Simulation summary

According to r²SCAN, Ta3Mo in I4/mmm has a unit cell dimension a of 4.616 angstrom, a unit-cell edge length c of 13.01 angstrom, a theoretical density of 15.31 g/cc, an avg. NN distance rNN of 2.804 angstrom and a minimum atomic pair distance r_min of 2.801 angstrom. When TiGe2 (Fddd) is measured, the volume is 15.97 Å³/atom (diffraction). At the GGA-PBEsol level, C54 TiGe2 in Fddd shows an atomic volume of 15 Å^3/atom. According to HSEsol, a free-standing 2D crystal of Ta2CrS6 in C2/m, monoclinic (2 layers) has a net magnetization of 0.3 Bohr magnetons per atom. At the GGA-PBEsol level, CuMnNiGeO6 in R3, rhombohedral (remark: not the ground state; doubtful) shows an atomic volume of 9 Å^3/atom. According to PBEsol+DMFT, a Te substitutional on Ge in GeCu2O4 in Fddd, orthorhombic (1 in 4) (remark: not the ground state) has a largest long-lived d-shell local moment in the paramagnetic state of 0.882 μB and a maximum short-time (τ = 0) d-shell moment of 0.954 μB. According to GGA-PBEsol, a LaNi4Ge2(101) slab in I4/mcm, tetragonal (13.1 Å film) has a surface formation energy of 1.6 J m-2. At the DFT-LDA level, N substituting for C (site 2 of 2) in Si4C3Ge in Pmm2 (8.33% N) (remark: doubtful: the cells may differ in a second way, such as a distortion that only some of them made, so their differences needn't come from the stated change) shows an average DOS within approximately ±0.4 eV of the Fermi level of 0.093 states/eV per atom. Experimentally, SrHfO3 (Pnma) has a band gap of 6.1 eV (film, spectroscopic ellipsometry). At the evGW0@r2SCAN level, a Ti substitutional on Sr in orthorhombic perovskite SrHfO3 in Pnma, orthorhombic (1 in 8) shows a calculated width of the largest electronic gap close to EF of 3.213 eV and a calculated energy of the lowest unoccupied state relative to the highest occupied state of 2.572 eV. At the r²SCAN level, an Au substitutional on Mg in MgLa2MoO6 in C2/m, monoclinic (1 in 4) shows an average DOS within approximately ±0.4 eV of the Fermi level of 0.199 states/eV per atom, a spin polarization around the Fermi energy of 99.82 %, a total spin magnetic moment of the cell of 7 μB and a largest single-site spin moment (m_max) of 1.010 μB. According to HSE06@PBE, a neutral Te vacancy (site 2 of 5) in a sheet of BiSb3SeTe5 (20-atom cell) (remark: doubtful) has an IP of 4.5 eV. At the GGA-PBEsol level, a Co2NiCu(11-20) slab in R3m, rhombohedral (3.7 Å film) shows an electron work function of 4.5 eV. At the SevenNet-l3i5 (machine-learned potential) level, a Hf substitutional on Sc (site 2 of 2) in Sc6GeSe2S3 in C2/m, monoclinic (1 in 18) shows a substitution energy E_sub of 1.0 eV. At the r²SCAN level, a Mg5Sc4(101) slab in I4/mmm, tetragonal (8.4 Å film) shows an avg. NN distance rNN of 3.090 angstrom, a slab thickness between the outermost nuclei of 6.864 angstrom and a minimum atomic pair distance r_min of 3.069 angstrom. According to HSE, NaLi2AgI4 in I-42m, tetragonal has a calculated band gap of 4.3 eV. According to PET-OMat-S (machine-learned potential), CaMg2Cu4 in I4/mmm, tetragonal has an E_form of -0.1 eV per atom. At the PET-OMat-S (machine-learned potential) level, Sc2TiZn6 in P6/mmm shows a G_Hill of 47.93 GPa, a Young's modulus E in the Hill approximation of 120.4 GPa, an elastic constant C11 of 178.7 GPa, an elastic constant C12 of 46.85 GPa, an elastic constant C13 of 49.46 GPa and an elastic constant C33 of 109.8 GPa. According to HSEsol, a thin film exposing the (10-10) face of Li3LaAs2 (about 11 Å thick, with Ag for the outermost Li) has a calculated band gap of 0.6 eV. According to r²SCAN, NiCu3O6 in Cmmm, orthorhombic has an average DOS within approximately ±0.4 eV of the Fermi level of 0.305 states/eV per atom, a spin polarization around the Fermi energy of -11.03 % and a largest single-site spin moment (m_max) of 0.949 μB. At the rVV10 level, HfZrTaS6 in P312, trigonal shows an average DOS within approximately ±0.2 eV of the Fermi level of 0.426 states/eV per atom, a G_Hill of 27.52 GPa, a Young's modulus E in the Hill approximation of 67.98 GPa, an elastic constant C11 of 142.5 GPa, an elastic constant C12 of 30.09 GPa and an elastic constant C13 of 11.85 GPa. According to HSE, Mn3Se4Te2 in P3m1, trigonal has a largest single-site spin moment (m_max) of 3.915 μB. According to HSE, a SrPtIn(10-10) slab in P-62m, hexagonal (6.6 Å film) (remark: doubtful) has an average DOS within approximately ±0.2 eV of the Fermi level of 0.356 states/eV per atom. At the DFT-LDA level, a free-standing 2D crystal of Ga6Se5S in Cm, monoclinic (1 layer) (remark: doubtful: it includes the strain energy of another functional's geometry) shows an E_form of -0.5 eV per atom. At the HSE level, a (10-11) film of FeSn (about 8 Å thick, with Ge for the outermost Sn) shows a net magnetization of 1.3 Bohr magnetons per atom. At the PET-OMat-S (machine-learned potential) level, a neutral Y interstitial in YMo6Se8 in R-3 (30-atom cell, from the pure elements) shows an E_form of -0.5 eV.